Computed values

compound; symmetry; case; method; calculated band gap [eV]; measured
NaTe; P-1; -; r2SCAN; 0.92; -
BeCdGe2P4; I-4; -; GW (G0W0 from PBE); 1.69; -
W2TaMo3; P2/m; in the Ti2TaMo3 lattice; r2SCAN; 0.00; -
Rb2NaAsCl6; Fm-3m; -; evGW0@r2SCAN; 5.33; -
SbScO3; R3m; -; HSE06; 4.72; -
AgInS2O8; C2/m; -; HSE03; 4.21; -
VF5; P4/n; at 1.5 GPa; Hartree-Fock; 15.52; -
NaInP2Se3S3; P1; -; mBJ; 2.44; -
LaAlTa2O8; Cmmm; -; MS1; 2.93; -
MgZnO2; P4/mmm; +1% uniaxial strain along [110], other dimensions held; PBEsol; 1.51; Mg0.5Zn0.5O (alloy): band gap 4.5 eV (film, metastable solid solution)
K2BaS2; I4/mmm; -; HSE06; 3.02; -
Hf2Ti2BiSb; I4mm; -; HSE03; 0.00; -
CsRbK2Cd4As4; C2/m; -1.2% [001] uniaxial strain; vdW-DF-cx; 0.00; -
Mg3Cu2In; P4/mmm; +0.75% biaxial strain in the (001) plane; HSE06; 0.00; -
CaZnAl; F-43m; -; HSE12; 0.00; -
Cu3RhAl4; Cmmm; -; r2SCAN; 0.00; -
LiRuF6; P312; -; DD-PBE0; 6.03; -
CuGaSeS; Cc; -; HSE06; 1.73; CuGaSeS (I-42d): band gap 2.08 eV (experimental value quoted from Samanta)
AlGa2PO7; Cm; -; optB88-vdW; 4.03; -
BaTl2; Imma; -; HSE06; 0.00; -
Zr2TaCN; C2; in the Zr2VCN lattice; HSE12s; 0.00; -
Ca2MgSe3; Immm; -; r2SCANh; 3.29; -
Sr2Ir2GaSi; P4mm; -; r2SCAN-L; 0.00; -
Na4Ta3NbO12; Im-3m; -; HSE06; 3.51; -